Simulation summary

According to PBEsol, B1 C1 Li1 in P-6m2 (remark: without LO-TO splitting) has a highest phonon wavenumber at q = 0 (without LO–TO splitting) of 1183 cm^-1. In experiments on B1 C1 Li1 (hexagonal layered, P63/mmc), the highest zone-centre phonon is 1174 cm⁻¹ (powder, 300 K, infrared reflectivity with oscillator fit).
At the PBEsol level, CdZn4O5 in I-4m2 (remark: doubtful: the gap is so narrow that the bands may be inverted) shows an electron band mass of 0.06 m_0.